Computed values

monoclinic SrCa(O2)2 in C2/m, #12 / G0W0 with spin-orbit coupling / calculated E_gap: 6.26 eV
orthorhombic Ba3CaO4 in Amm2, #38 / r²SCAN / net magnetic moment μ: 0.00 μ_B/atom
cubic MgZnFe4O8 in F-43m, #216 / r2SCAN+U / E_f: -1.89 eV/atom
Li6Zr2O7 in C2/c / the RPA on the volume (on r2SCAN's orbitals) / RPA atomic volume: 10.40 Å³/atom; vs measured: volume 10.46 Å³/atom (diffraction)
tetragonal KCaP in P4/nmm, #129 / diffusion Monte Carlo on cohesion (with LDA's fixed nodes) / diffusion Monte Carlo cohesive energy: 2.95 eV/atom
rhombohedral Mo6Fe7 in R-3m, #166, (01-12) facet / r²SCAN / surface energy σ: 2.66 J m-2
orthorhombic BiCu3S4 in Pmn2_1, #31 / r²SCAN / ρ_calc: 5.44 g/cm^3 / ΔE vs. competing phases: 38 meV/atom / cohesive energy of the solid: 3.50 eV/atom / N(E_F): 0.78 per eV per atom
orthorhombic La3Co2Sn7 in Cmmm, #65 / r²SCAN / net magnetic moment μ: 0.12 μ_B/atom
cubic Zr3TiO in Pm-3m, #221 / r2SCAN+DMFT at 600 K with a fixed double counting / magnetic-ion share of the DMFT DOS at the gap edge where that share is smaller (0 if gapless or if a wide band sets the gap): 0.00 %
rock-salt rubidium bromide in Fm-3m, #225 / r²SCAN / B_0: 14 GPa; vs measured: bulk modulus 13.24 GPa (298 K, isothermal)
FeUO4 in Pca21 / r2SCAN+U / net magnetic moment μ: 0.00 μ_B/atom
rhombohedral CaMnSe2 in R-3m, #166 / r2SCAN+rVV10 / mean atomic volume: 22.7 Å³/atom
cubic InNbO3 in Fd-3m, #227 / r²SCAN / ρ_calc: 5.74 g/cm^3 / ΔE vs. competing phases: 67 meV/atom / cohesive energy of the solid: 5.74 eV/atom / N(E_F): 0.05 per eV per atom
rhombohedral Al2Zr5N3 in R-3m, #166 / r²SCAN / net magnetic moment μ: 0.00 μ_B/atom
mawbyite (PbFe2(AsO4)2(OH)2) / the RPA on the spins' coupling (on r2SCAN+U's orbitals) / E_AFM − E_FM (RPA): -28 meV per magnetic atom
orthorhombic TiSnSb in Fddd, #70 / r²SCAN / calculated E_gap: 0.00 eV